Computed values

Ca2Cd3O5 (No. 12) by DFT-r2SCAN => theoretical band gap 1.51 eV
Ni4Pd5 (No. 71) by DFT-HSE06 => theoretical band gap 0.00 eV
Cs2BaOsO6 (No. 225) by DFT-HSE06 => theoretical band gap 2.28 eV
MgMnP2O7 (No. 14) by DFT-HSE06 => theoretical band gap 5.57 eV
Sc2SnSe4 (No. 227) by DFT-HSE06 => theoretical band gap 1.14 eV
Ag8Cr3O12I2 (P63/m) by DFT-HSE06 => theoretical band gap 2.48 eV
dilead trioxide (No. 148) by DFT-HSE06 => theoretical band gap 2.65 eV
InSnTe3 (P-31m) by DFT-HSE06 => theoretical band gap 0.68 eV
Bi2AlCrO6 (No. 146) by DFT-HSE06 => theoretical band gap 3.68 eV
Fe2Co (No. 123) by DFT-r2SCAN => theoretical band gap 0.00 eV
C14H13Cl2NO3 (No. 2) by DFT-HSE06 => theoretical band gap 3.31 eV
Gd4TiO4Se4 (No. 12) by DFT-HSE06 => theoretical band gap 1.31 eV; vs lab value: band gap = 0.38 eV (polycrystal, transport gap)
CsLiSnAs2 (C2/m) by r²SCAN+rVV10 => theoretical band gap 0.33 eV
Cu2Cr3NbS8 (No. 5) by DFT-HSE06 => theoretical band gap 0.29 eV
Ba6AsP2N (No. 14) by DFT-HSE06 => theoretical band gap 1.25 eV
LaBiOTe2 (No. 129) by DFT-HSE06 => theoretical band gap 0.92 eV